Computed values

Sc$_2$TiO$_5$ in Cmcm by MACE-MPA-0 (machine-learned potential) → bulk modulus K 160 GPa
AgC$_5$N$_6$H$_3$ in P2$_1$/c by DFT (PBEsol) → volume per atom 11 Å³/atom [experimental value: volume = 10.72 Å³/atom (273 K, diffraction)]
ordered Mg$_{0.25}$Cd$_{0.25}$Hg$_{0.5}$Se in P3m1, P3m1 chemical order, 10% hetero-pairs by PET-OMat-S (machine-learned potential) → enthalpy of formation -0.6 eV per atom
IrTi$_7$ in P2/m by AM05 → calculated band gap 0.0 eV
scheelite HfGeO$_4$ by DFT (PBEsol) → calculated band gap 4.1 eV
Zr$_2$B$_3$ in Cmcm by PET-OMAD-S (machine-learned potential) → volume per atom 11 Å³/atom
Y$_4$Zn$_3$In in R$\bar{3}$m, (11$\bar{2}$0) in-plane biaxial strain of -1% by DFT (PBEsol) → volume per atom 22 Å³/atom
Zr2W3TiC6 in P4mm, +1% biaxial strain in the (100) plane by PET-OMat-S (machine-learned potential) → E(ε) − E(0) 3.604 meV/atom, mean in-plane stress (negative in compression) 5.175 GPa
β-HgS in F$\bar{4}$3m, -3.6% uniaxial deformation along [111] by r²SCAN-L → E(ε) − E(0) 5.584 meV/atom, uniaxial stress (tension positive) -1.765 GPa
Ca2AlGaN2 in Ima2 by r2SCAN meta-GGA → volume per atom 16 Å³/atom
Mg$_3$Y$_2$Lu$_2$Co$_2$ in Pm by PET-OMat-S (machine-learned potential) → volume per atom 23 Å³/atom
C$_7$H$_3$ClN$_2$O$_2$ in P$\bar{1}$, +1.6% uniaxial deformation along [010] by HSE06+D3 → lattice parameter a 7.086 Å, lattice parameter b 7.817 Å, unit-cell edge length c 7.724 Å, calculated density 1.596 g/cc, mean nearest-neighbour (NN) spacing 1.222 Å, shortest bond length from O to its first coordination sphere 1.220 Å [experimental value: C7H3ClN2O2 (P-1): a = 7.226, b = 7.761, c = 7.797 Å (single crystal, 294 K, single-crystal X-ray diffraction, on the paper's own axes)]
SnAsS3 in R-3, on the lattice of SnPS3 by r²SCAN+rVV10 → m$_e$* 0.43 m_0
Ti$_3$CrCN in Amm2, spin spiral, turn angle 120° by DFT (PBEsol) → density of states within about 0.4 eV of the Fermi energy 0.594 states/eV per atom, maximum local spin moment 0.398 Bohr magnetons, ΔE relative to the FM-initialised state -1.660 meV per Cr atom
D022 VAl$_3$, sheared by +2.4% between the [100] and [001] axes by r2SCAN meta-GGA → density of states within about 0.2 eV of the Fermi energy 0.214 states/eV per atom, average Fermi velocity 2.031 10⁵ m/s, E(ε) − E(0) 3.010 meV/atom, shear stress 2.792 GPa
SrPd3Ge in Imma by HSE06 hybrid DFT → enthalpy of formation -0.8 eV per atom
CaCd$_2$S$_3$ in C2/m, in the unit cell of CaMg$_2$S$_3$ by HSE12 → shear sound speed (polycrystalline) 2.952 km/s, θ$_D$ from elastic constants 366.7 K
CsNa$_2$PO$_4$ in I$\bar{4}$2m, in the unit cell of CsNa$_2$VO$_4$ by r2SCAN meta-GGA (remark: doubtful) → harmonic mean of the directional hole effective masses 2.604 m_0
V$_3$Co$_2$ in P4/mmm by DFT (PBEsol) → density of states within about 0.2 eV of the Fermi energy 1.168 states/eV per atom, spin polarization ratio near the Fermi energy 47.15 %, maximum local spin moment 1.278 Bohr magnetons
MnSnCl$_6$ in P312 by MACE-MPA-0 (machine-learned potential) (remark: not the ground state) → bulk modulus K 30 GPa
NiAgSn$_6$ in R$\bar{3}$ by HSE06 hybrid DFT → calculated band gap 0.0 eV
Cs$_2$GeCl$_5$Br in I4mm, uniaxial strain ∥ [001]: +3%, transverse dimensions constant by HSE06 hybrid DFT → calculated band gap 3.4 eV
SnSiC4As8 in P-43m by r2SCAN meta-GGA → density of states within about 0.4 eV of the Fermi energy 0.834 states/eV per atom
Zr2V4Mo2Si3Ge in C2 by N12 → enthalpy of formation -0.5 eV per atom
CoPd4Ga5 in P4/mmm by MACE-MPA-0 (machine-learned potential) → C$_{44}$ 38.67 GPa, Poisson's ratio ν$_H$ in the Hill approximation 0.406, longitudinal wave velocity of the polycrystalline aggregate 4.127 km/s, shear sound speed (polycrystalline) 1.639 km/s, θ$_D$ from elastic constants 227.6 K
Ba4O3 in R-3m, at 2 GPa by DFT (PBEsol) → volume per atom 24 Å³/atom
ordered LiMg$_{0.5}$Hg$_{0.5}$N in R3m by mTASK → m$_e$* 0.10 m_0
Au$_2$CuSnTe$_4$ in I$\bar{4}$2m by HSE06 hybrid DFT → bulk modulus K 53 GPa
HfTiP in P-62m, -0.5% uniaxial strain along [11-20] by rMS-RPBEl → density of states within about 0.2 eV of the Fermi energy 0.846 states/eV per atom, E(ε) − E(0) 0.303 meV/atom, uniaxial stress (tension positive) -1.227 GPa
CuFeSb in P4/nmm by PET-OMat-S (machine-learned potential) → C$_{44}$ 47.37 GPa, Poisson's ratio ν$_H$ in the Hill approximation 0.298, longitudinal wave velocity of the polycrystalline aggregate 4.233 km/s, shear sound speed (polycrystalline) 2.271 km/s, θ$_D$ from elastic constants 299.8 K
Sc$_2$PdCu in Fm$\bar{3}$m by HSE06 hybrid DFT → volume per atom 18 Å³/atom
Co$_2$Ni in C2/m by SevenNet-0 (machine-learned potential) → lowest optical phonon frequency at Γ (imaginary shown as negative) 150.5 cm^-1